Calculated properties

DFT-r2SCAN predicts that monoclinic Ta3Nb3CN5 (Pm) has a N(E) within ~0.4 eV of E_F of 0.141 states/eV per atom and a TaNbN2–TaNbC2 mixing energy (Pm endmembers as reference) of -37.69 meV atom⁻¹.

r2SCAN+rVV10 predicts that a neutral molybdenum vacancy (V_Mo) (site 4 of 5) in monoclinic W3Mo5N8 (Pm) (32-site supercell) has a N(E) within ~0.4 eV of E_F of 0.336 states/eV per atom.

r2SCANh predicts that germanium at the indium position (Ge_In) in indium(III) phosphide (1/27 substitution) (remark: doubtful) has a total magnetization of the cell of 1 μ_B.

DFT-HSE06 predicts that indium(III) nitride(10-10) surface (15.5 Å slab) has an ionization energy of 5.73 eV.

PBEsol+D3(BJ) gives a neutral chlorine vacancy (V_Cl) in alpha-magnesium dichloride (36-atom simulation cell, Mg-rich chemical potentials) (remark: doubtful: it includes the strain energy of another functional's geometry) a formation enthalpy of 2.11 eV.

SCAN predicts that hexagonal carborundum(10-10) surface (P63/mmc) (12.4 Å slab) has a WF of 6.07 eV. Measurements on SiC (phase not stated) find a work function of 3.5 eV (thermionic emission).

PET-MAD-S 1.6 (machine-learned potential) gives monoclinic Ti2SiGe (C2/m) a Voigt–Reuss–Hill shear modulus of 41.41 GPa and an isotropic Young's modulus in the Voigt–Reuss–Hill (VRH) scheme of 111.5 GPa.

HSEsol predicts that a sheet of monoclinic Hf2TiS3Se3 (Cm) (1L) has a calculated E_gap of 0.97 eV.

r2SCAN+rVV10 predicts that phosphorus at the oxygen position (P_O) in tetragonal zinc(II) oxide (P42/mnm) (biaxial ε_∥ = +3% on (001), doping level 1/16) has a total magnetization of the cell of 1 μ_B and a highest spin moment of any atom of 0.229 μ_B.

r2SCAN+D3(BJ) predicts that tungsten at the niobium position (W_Nb) (site 4 of 4) in monoclinic Nb6AsP5 (C2) (1/30 substitution) has a ΔE_sub of 1.20 eV.

PET-MAD-S 1.6 (machine-learned potential) predicts that orthorhombic Pt2GeSi (Pmn21) has a cell volume per atom of 15.8 Å³/atom.

r2SCAN+rVV10 gives the (100) surface of OsO2 (P42/mnm) (8.9 Å film) a N(E) within ~0.2 eV of E_F of 0.422 states/eV per atom.

DFT-r2SCAN predicts that δ-titanium dihydride(111) surface (23.0 Å slab) has a WF of 4.07 eV.

RPBE gives the (11-20) surface of GaAlB2N4 (P3m1) (7.2 Å film) (remark: doubtful: it includes the strain energy of another functional's geometry) a surface energy of 0.38 J/m².

DFT-PBEsol predicts that NaNbO3 (R3c) has a density of 4.566 g/cm^3, a mean NN distance of 1.998 Å, a lattice parameter a of 5.489 Å, a unit cell dimension c of 13.70 Å and a mean Na–neighbor distance (6 nearest neighbors) of 2.479 Å. In experiments on NaNbO3 (R3c), a = 5.486, c = 13.73 Å (84 K, diffraction). In experiments on NaNbO3 (orthorhombic, Pbcm), the density is 4.55 g/cm³.

DFT-PBE predicts that a neutral germanium vacancy (V_Ge) in monoclinic PdNiGeSi (P21/m) (32-atom host supercell, chemical potentials taken from the elemental phases) (remark: doubtful: it includes the strain energy of another functional's geometry) has a formation enthalpy of 1.10 eV.